r²SCAN predicts that Ba3 C3 N3 Rh1 in P6_3/m (at 8 GPa) has a change in volume of -11.27 %.
PBEsol predicts that Co1 Fe1 Sc4 in P4/mmm has a density of states within about 0.2 eV of the Fermi level of 0.697 states/eV per atom, a spin polarisation near the Fermi level of 6.48 % and a largest spin moment on one atom of 0.664 μB.
r²SCAN+D3(BJ) predicts that Bi1 S2 in C2/m (+1.6% uniaxial strain along [001], other dimensions held) (remark: doubtful) has a hole mass (harmonic mean over directions) of 0.325 m_e.
LDA predicts that Fe3 Si1 U2 in P6_3/mmc has a density of states within about 0.4 eV of the Fermi level of 1.561 states/eV per atom.
PBEsol gives Ca1 Ge2 P2 in R-3m (+0.8% biaxial strain in the (0001) plane) a volume of 20.3 Å³ per atom.
OFR2 predicts that Cs2 F6 Re1 in P-3m1 has a largest spin moment on one atom of 2.498 μB.
MACE-MPA-0 (machine-learned potential) gives Al3 Nb2 Ni1 in P6_3/mmc (-2.4% biaxial strain in the (10-10) plane) an energy relative to the unstrained cell of 19.70 meV/atom and a mean in-plane stress, positive in tension of -9.184 GPa.
HSE06 predicts that SrPbSn2O6 in I-42m (+3% biaxial strain in the (100) plane) (remark: doubtful: two programs disagree under PBEsol) has an energy relative to the unstrained cell of 20.69 meV/atom.
PBEsol predicts that Sr2ScTaO6 in P4/mmm has a calculated smallest direct gap of 1.396 eV.
SCAN predicts that CaAgBi in P-6m2 (on the lattice of CaAgSb) has a density of states within about 0.2 eV of the Fermi level of 0.260 states/eV per atom.
PET-OMat-S (machine-learned potential) predicts that Fe7Pt in Cmmm (+2% biaxial strain in the (010) plane) has an energy relative to the unstrained cell of 9.187 meV/atom and a mean in-plane stress, positive in tension of 5.644 GPa.
PET-OMat-S (machine-learned potential) predicts that SrTaH7 in P21/m (at 3 GPa) has a volume of 9.3 Å³ per atom.
SevenNet-l3i5 (machine-learned potential) predicts that Eu2HgSeTe2 in I4/mmm has a bulk modulus of 33 GPa.
HSE06 gives Zn2SnGeW2O12 in P-3 a calculated band gap of 3.84 eV.
PBEsol gives Hg2 Pd1 in C2/m a density of states within about 0.2 eV of the Fermi level of 0.343 states/eV per atom.
LDA predicts that Br2 Cl4 K2 Mn1 in I4/mmm (+2.4% uniaxial strain along [001]) has an electron effective mass of 0.67 electron masses.
WC predicts that Li1 S1 in Fm-3m (remark: doubtful: it includes the strain energy of another functional's geometry) has an energy relative to the P63/mmc structure of 407.6 meV/atom.
PBEsol gives Te1 Zn1 in P6_3mc (+1% biaxial strain in the (0001) plane) an energy relative to the unstrained cell of 1.487 meV/atom and a mean in-plane stress, positive in tension of 1.038 GPa.
HSE06 gives K1 O2 Sc1 in P6_3/mmc (at 10 GPa) a calculated smallest direct gap of 6.086 eV, a shear modulus (Hill average) of 82.20 GPa, a Young's modulus (Hill average) of 208.4 GPa, an elastic constant C11 of 288.7 GPa, an elastic constant C12 of 99.02 GPa and an elastic constant C13 of 75.91 GPa.
r²SCAN predicts that Cu1 O7 Y4 in C2/m has a volume of 12.9 Å³ per atom.
SCAN gives L12 Pt3Ag a mean Fermi velocity of 4.225 10⁵ m/s.
GLLB-SC gives C3H9ClSi in P21/m (at 4 GPa) a hole mass (harmonic mean over directions) of 1.620 m_e.
r²SCAN gives orthorhombic antiperovskite Sr3SiO (+4.5% shear strain between [010] and [001]) a calculated band gap of 0.57 eV. When unstrained Sr3SiO (Pnma) is measured, the band gap is 0.84 eV (powder, diffuse reflectance).
r²SCAN predicts that ScRhInAl4 in P4/mmm has a calculated band gap of 0.00 eV.